Calculated properties

compound; symmetry; system; method; remark; result; observed
tetragonal NbAs(001) covered by CsCl-type NdHg(100); -; -; r²SCAN+rVV10; the work of separation and contact potential missed their lab checks; "work of separation 2.54 J/m²; ΔΦ (NdHg relative to NbAs) -1.28 eV"; -
Sr₂Pt₆GaB; R3̄m; -; r²SCAN; -; "EFG V_zz (Pt) -21.0 ×10²¹ V/m²; η of the EFG at Pt 0.03"; -
ZnMoF₆; R3̄; -; GW (G0W0@r²SCAN); -; "Z_VBM 0.70; quasiparticle weight at the conduction band minimum 0.68"; -
CoNi2Pt; I4/mmm; -; r²SCAN; -; "EFG V_zz (Pt) -1.60 ×10²¹ V/m²; η of the EFG at Pt 0.00"; -
RbGeVSe3; P21/m; -; r²SCAN+SOC; -; "MCA constant 0.027 MJ/m³; magneto-crystalline anisotropy energy E_MCA 0.027 meV per magnetic atom"; -
Nb(110) contact to 1L PbI₂; -; -; r²SCAN+rVV10 with HSE06 band edges; "the sheet didn't stay whole; this method failed a lab check: a barrier's change between two contacts, against spectra"; n-SBH 0.946 eV; -
La₃Rh₇Au₂; R3̄m; 197Au nuclear gamma resonance (NGR) spectrum; r²SCAN; -; "gold quadrupole splitting Δ -3.20 mm/s; EFG V_zz (Au) -30.2 ×10²¹ V/m²; η of the EFG at Au 0.00"; -
CmVO₄; I4₁/amd; -; r²SCAN+SOC; -; "MCA constant 2.20 MJ/m³; magneto-crystalline anisotropy energy E_MCA 1.2 meV per magnetic atom"; -
Mg2HgCdS4; I-42m; N on S's site; r²SCAN with HSE06 band edges; -; no. of unpaired e⁻ (charge 0) 1; -
AgHgAsS3; Cc; -; r²SCAN; -; "u_rms(Ag) along a at 298 K 0.168 Å; rms displacement u_rms of Ag along [010] at T = 298 K 0.199 Å; 298 K rms displacement ⟨u_c²⟩^(1/2) of silver atoms 0.184 Å; u_rms(Hg) along a at 298 K 0.181 Å; rms displacement u_rms of Hg along [010] at T = 298 K 0.157 Å; 298 K rms displacement ⟨u_c²⟩^(1/2) of mercury atoms 0.168 Å"; -
Sr₄PaN₄; C2/m; -; r²SCAN+rVV10 shifted to the HSE06 gap; -; "computed absorption threshold measured from the band-gap energy 0.05 eV; E_onset (direct absorption, α = 10/μm) 1.47 eV; direct absorption coefficient at 589 nm 7.9 per μm; maximum theoretical PV efficiency for a 0.5-micrometer-thick absorber (direct absorption only) 30.2 %"; -
Ba₂MgSnS₅; Cmc2₁; -; r²SCAN+rVV10; -; "u_rms(Sn) along a at 298 K 0.089 Å; rms displacement u_rms of Sn along [010] at T = 298 K 0.117 Å; 298 K rms displacement ⟨u_c²⟩^(1/2) of tin atoms 0.102 Å; u_rms(S) along a at 298 K 0.114 Å; rms displacement u_rms of S along [010] at T = 298 K 0.120 Å; 298 K rms displacement ⟨u_c²⟩^(1/2) of sulfur atoms 0.111 Å"; -
Ba₃NS; C2/c; -; r²SCAN+rVV10 shifted to the HSE06 gap; -; "principal refractive index at 589 nm (9° from a) 2.41; index of refraction at 589 nm almost perpendicular to the ab-plane 3.09"; -
Ba₂PtAl₂; R3̄m; -; r²SCAN; -; "cohesive energy 4.05 eV atom⁻¹; N(E_F) 0.59 per eV per atom; bare linear specific-heat coefficient γ_b 7.00 mJ/(mol K²); formation energy E_f calculated with spin–orbit coupling (SOC) -0.656 eV atom⁻¹"; -
monoclinic NiCo₂Se₄; -; neutral Co vacancy defect (v(Co)), Co-rich; r²SCAN; ends as Ni on Co's site, 4.4 Å from a vacancy of Ni; energy of formation 0.2 eV; -
Zr2Ir2Sn; P4/mbm; 193Ir Mössbauer spectrum; r²SCAN; -; "iridium quadrupole splitting Δ 2.74 mm/s; EFG V_zz (Ir) 15.4 ×10²¹ V/m²; η of the EFG at Ir 0.99"; -
Ti₂PdAu₂; Cmcm; 197Au nuclear gamma resonance (NGR) spectrum; r²SCAN; -; "gold quadrupole splitting Δ -1.36 mm/s; EFG V_zz (Au) -12.8 ×10²¹ V/m²; η of the EFG at Au 0.07"; -
V₃Cr₂Co; P4/mmm; -; r²SCAN; -; single-crystal elastic constant C66 42.2 GPa; -
Ag₃InAl₂Se₆; I4̄; Al vacancy defect (v(Al)), site 2d at 0 0.5 0.75; HSE06; -; "transition level ε(0/−1) measured from the VBM 0.68 eV; transition level ε(0/−1) measured down from the CBM 1.13 eV"; -
SrYAgTe2S; Cmcm; -; r²SCAN+SOC; The undoped crystal's own electrons and holes change the coefficient by 10 μV/K or more up to 10¹⁸ per cm³ at 900 K, and the second set's often at heavier doping and lower temperature too. Those values hang on the gap, and on giving electrons and holes the same relaxation time. r2SCAN usually makes a gap too narrow. HSE06 gives these bands a gap of 1.39 eV; Seebeck coefficient S of the undoped material at 600 K 7 uV/K; -
Na₄OsH₆; R3̄c; at 300 K; r²SCAN; -; median τ of heat-carrying phonons 8.2 ps; -
Cr5S4; I4/m; -; r²SCAN+SOC; -; "MCA constant 0.0030 MJ/m³; magneto-crystalline anisotropy energy E_MCA 0.0006 meV per magnetic atom"; -
La₂CuCoO₆; P2₁/c; -; r²SCAN+U; -; "n(Co 3d) per atom summed over filled states 6.8; normalized first moment of the occupied Co 3d projected density of states about the VBM -4.96 eV; n(O 2p) per atom summed over filled states 4.9; normalized first moment of the occupied O 2p projected density of states about the VBM -2.66 eV"; -
half-Heusler ZrNiSn; F-43m; on the r2SCAN structure; G0W0@HSE06; -; computed smallest direct gap 1.37 eV; smallest direct gap = 1.0 eV (half-Heusler, single crystal, optical reflectivity with Kramers-Kronig analysis)
SrCoAsO₆; P312; -; r²SCAN+SOC; -; "MCA constant -0.81 MJ/m³; magneto-crystalline anisotropy energy E_MCA -0.56 meV per magnetic atom"; -
Ta₂RhPt; Cmmm; -; r²SCAN; -; "EFG V_zz (Pt) 14.3 ×10²¹ V/m²; η of the EFG at Pt 0.91"; -
Pd5Pt2Au; C2/m; -; r²SCAN; -; "EFG V_zz (Pt) -0.91 ×10²¹ V/m²; η of the EFG at Pt 0.20; EFG V_zz (Au) -6.85 ×10²¹ V/m²; η of the EFG at Au 0.04; magnitude of e²qQ/h at the Au site 90.6 MHz; highest ν_NQR(Au) 45.3 MHz"; -
Y₂VIr₄Si₃; P4̄m2; -; r²SCAN; -; Curie–Weiss temperature 159 K; -
In₄GeS₄; Pa3̄; neutral In vacancy defect (v(In)), site 24d at 0.04 0.56 0.73, In-rich; r²SCAN; ends as Ge on In's site beside a vacancy of Ge; energy of formation 3.1 eV; -
Ti₂NiPtGa₂; P6̄m2; -; r²SCAN; -; "EFG V_zz (Pt) 26.5 ×10²¹ V/m²; η of the EFG at Pt 0.01"; -
Y₂FeRu₃; R3̄m; -; r²SCAN+SOC; -; "Y orbital magnetic moment (spin quantization axis along c) -0.007 Bohr magnetons; ruthenium orbital moment m_orb for S ∥ a -0.001 Bohr magnetons"; -
HgVAsO6; P312; -; r²SCAN; -; "EFG V_zz (Hg) -4.45 ×10²¹ V/m²; η of the EFG at Hg 0.00; magnitude of e²qQ/h at the Hg site 41.6 MHz; highest ν_NQR(Hg) 20.8 MHz"; -